First-principles data

We ran r2SCANh on La3BN4 [R-3c] and found that its computed band gap is 2.10 eV.
We ran r2SCAN+rVV10 on Na6Sn2Se7 [C2/c, monoclinic] and found that its volume is 27.4 Å³/atom. Experimentally, it has a volume of 28.09 Å³/atom (diffraction).